Q: What does DFT-r2SCAN give for LaSc5Ru6 in Immm?
A: The V/N is 17.0 Å3/atom.

Q: What does DFT-r2SCAN give for Sr2RuIrIn4 in Amm2, #38?
A: The V/N is 24.3 Å3/atom.

Q: What does r²SCAN+U give for Mn4CrO8 in C2/m, #12?
A: The V/N is 11.4 Å3/atom.

Task: estimate the r²SCAN+rVV10 result for Ta4BTe8 in Pbam.
Answer: V/N 26.3 Å3/atom
When it is measured, the volume is 25.30 Å³/atom (diffraction).

Q: What does DFT-r2SCAN give for MgIn12Bi3 in P4/mmm?
A: The V/N is 27.4 Å3/atom.

Q: What does DFT-r2SCAN give for ordered Sr0.5Ca0.5La in R3m, #160?
A: The V/N is 44.4 Å3/atom.

Q: What does DFT-r2SCAN give for PbAlO(BO3) in Pnma, #62?
A: The V/N is 11.6 Å3/atom.
In the lab, PbAlO(BO3) (Pnma) shows a volume of 11.33 Å³/atom (diffraction).

Q: What does DFT-r2SCAN give for PdTa4S8 in P6_3/mmc, #194?
A: The V/N is 18.5 Å3/atom.

Task: estimate the DFT-r2SCAN result for Y2Ni3 in Immm, #71.
Answer: V/N 17.3 Å3/atom

Q: What does DFT-r2SCAN give for CsK2(O2)3 in P6/mmm, #191?
A: The V/N is 19.1 Å3/atom.

Task: estimate the DFT-r2SCAN result for MgZr5 in Cmmm, #65.
Answer: V/N 22.9 Å3/atom

Q: What does DFT-r2SCAN give for Hf2ZrNi4Sb4 in I-42m, #121?
A: The V/N is 19.9 Å3/atom.

Q: What does DFT-r2SCAN give for Ba5Ca4 in I4/mmm, #139?
A: The V/N is 56.2 Å3/atom.

Q: What does r²SCAN+U+rVV10 give for CsFe2PdCl8 in C2/m, #12?
A: The V/N is 28.2 Å3/atom.

Task: estimate the DFT-r2SCAN result for CaRhGa4 in Pmma, #51.
Answer: V/N 18.1 Å3/atom

Task: estimate the r²SCAN+rVV10 result for C9H11Cl3N2O3 in P-1, #2.
Answer: V/N 10.8 Å3/atom